In2YRbI6 in R3 by DFT-PBEsol → formation energy -1.21 eV/atom
(1 1 0)-oriented Ni8Pt surface in I4/mmm, 10.6 Å slab by hybrid DFT (HSE06) (remark: doubtful: the cells may be in different spin or electronic states, so their differences needn't come from the stated change) → work function 4.28 eV
Cd4KP3 in R-3m, zinc substituting for cadmium (3-fold site), 1-in-16 replacement by DFT (r2SCAN) → lattice constant a 4.335 Å, lattice constant c 35.81 Å, mean distance from the doped site to its 3 nearest neighbours 2.391 Å, change in volume per atom -1.051 %
(0 1 0)-oriented InScYN3 surface in Pmmn, 4.7 Å slab by DFT (LDA) (remark: doubtful: it includes the strain energy of another functional's geometry) → surface energy 1.14 J/m2
PuI3 in Cmcm, sheet, 1 layer by r2SCAN+D3(BJ) → electron affinity 5.30 eV
AlPd4Mg3 in I4/mmm, neutral aluminum antisite on the palladium site, simulation box of 32 atoms by DFT (r2SCAN) → density of states within about 0.4 eV of the Fermi level 0.340 states/eV per atom
AlCuRh2 in Fm-3m by r2SCAN+D3(BJ) → density of states within about 0.2 eV of the Fermi level 0.889 states/eV per atom, mean Fermi velocity 3.867 10⁵ m/s
Hf5MoSi4 in P4/m, neutral Hf interstitial, 30-atom cell, from the pure elements by MS1 (remark: doubtful: it includes the strain energy of another functional's geometry) → formation energy 4.05 eV
(1 0 0)-oriented Cu8P surface in I4/mmm, 11.3 Å slab by DFT-PBEsol → surface energy 1.71 J/m2
β-Hg in I4/mmm, neutral C interstitial, 32-atom cell by DFT-PBEsol → density of states within about 0.4 eV of the Fermi level 0.275 states/eV per atom
Ge2Si in P1, Bi substituting for Ge (site 2 of 8), 1 in 16 by rev-vdW-DF2 (remark: doubtful: it includes the strain energy of another functional's geometry) → substitution energy 1.38 eV
tricalcium uranate in R-3, copper substituting for calcium, 1-in-12 replacement by LDA+U → net spin moment of the cell 1 μB, largest spin moment on one atom 0.529 μB
ZnAg2La in R-3m by HSE12+SOC → calculated band gap 0.00 eV
PdPt14W in P4/mmm by HSEsol → density of states within about 0.4 eV of the Fermi level 0.890 states/eV per atom
Au2SbF8 in C2/m by rev-vdW-DF2 → calculated band gap 0.00 eV
(1 0 0)-oriented BeGeN2 surface in Pna2_1, 7.7 Å slab by hybrid DFT (HSE06) → calculated band gap 2.63 eV; vs experiment: bulk BeGeN2 (Pmc21): band gap 4.9 eV (powder, diffuse reflectance)
Al2S3 in I41md, Br substituting for S (3-fold site), 1 in 24 by DFT (r2SCAN) → lattice constant a 6.766 Å, lattice constant c 10.58 Å, mean distance from the doped site to its 3 nearest neighbours 2.587 Å, change in volume per atom 0.658 %
B2 nickel monoaluminide in Pm-3m, hafnium substituting for aluminum, 12.5% Hf-doped by rev-vdW-DF2 → density of states within about 0.4 eV of the Fermi level 0.485 states/eV per atom
Ga2InZnBa in Imm2 by hybrid DFT (HSE06) → density of states within about 0.2 eV of the Fermi level 0.314 states/eV per atom
AlGa3P2As2 in Amm2, neutral interstitial oxygen, 32-atom simulation cell, with respect to the elemental phases by DFT (LDA) (remark: doubtful: it includes the strain energy of another functional's geometry) → formation energy -2.58 eV
ScHfPd4Ga2 in P-6m2, neutral O interstitial, 32-atom cell by DFT (r2SCAN) → density of states within about 0.4 eV of the Fermi level 0.479 states/eV per atom
AgCoLa2 in P2_1/m by PET-OMat-S (machine-learned potential) (remark: doubtful: it relaxed to a cell whose proportions differ from the given one's by over 8%; without LO-TO splitting) → highest zone-center phonon frequency 139 cm-1
Ti5V3C2N2 in Cm, B substituting for C (next to 3 Ti and 3 V), 1 in 4 by DFT (r2SCAN) → density of states within about 0.4 eV of the Fermi level 0.523 states/eV per atom
(0 0 1)-oriented Ga4SiO8 surface in C2/m, 15.1 Å slab by DFT (r2SCAN) → electron affinity 5.15 eV
Pt4SrAs6 in C2/c, silicon substituting for arsenic (site 2 of 3), 1-in-24 replacement by DFT-PBEsol → substitution energy 0.41 eV
CrB-type niobium monoboride by vdW-DF2 → density of states within about 0.4 eV of the Fermi level 0.254 states/eV per atom
Ni4YSb2 in P4_2/mnm by PET-OMat-S (machine-learned potential) (remark: without LO-TO splitting) → highest zone-center phonon frequency 242 cm-1
HfKO3 in C2/m by DFT (r2SCAN) → volume 14.2 Å³/atom
InZnCa in Pnma, silicon substituting for indium, 1-in-8 replacement by DFT-PBEsol → density of states within about 0.4 eV of the Fermi level 0.416 states/eV per atom
InGa3P3As in R3m, neutral P-on-Ga antisite (site 2 of 3), 32-atom cell by hybrid DFT (HSE06) (remark: doubtful: the step to a band edge, which was taken from another method's bands, may not hold here) → calculated gap between filled and empty levels 0.000 eV
MoCoGe in Pnma by r2SCAN+rVV10 → formation energy -0.08 eV/atom
(11-20)-oriented CoFe2 surface in P-6m2, 4.9 Å slab by HSEsol (remark: doubtful) → work function 4.18 eV